Crystal & Symmetry & System & Theory & Average volume per atom [Å3/atom] & lab value \\
\hline
orthorhombic ordered Sn$_{0.5}$Ge$_{0.5}$ & Fmmm & - & GGA-PBE & 24.1 & - \\
tetragonal WO$_{3}$ & P$\bar{4}$2$_{1}$m & +1.2% biaxial strain in the (001) plane & PET-OMAD-S (machine-learned potential) & 14.1 & unstrained WO3 (P21/c): volume = 13.22 Å³/atom (diffraction) \\